First-principles data

Measurements on PbBiO2Br (tetragonal Sillen X, I4/mmm) find a bulk modulus of 53 GPa (powder, 300 K, high-pressure synchrotron XRD). When PbBiO2Br (lead bismuth oxybromide) (I4mm, No. 107) is calculated with r2SCAN+rVV10, the B_0 is 56 GPa.

When Mn5GaSe8 (F-43m, No. 216) is calculated with r2SCAN, the E_f is -0.79 eV/atom.

When Ni2Pd6H (Fm-3m, No. 225) (double counting: fixed, bands: pbesol, kelvin: 600) is calculated with PBEsol+DMFT at 600 K with a fixed double counting, the relative DMFT spectral weight of the magnetic ions at the poorer gap edge (taken as 0 for no gap or a gap set by a wide band) is 0.00 %.

We ran r2SCAN+rVV10 on Cs2HgS (Fm-3m, No. 225) and found that its mean atomic volume is 36.0 Å^3/atom.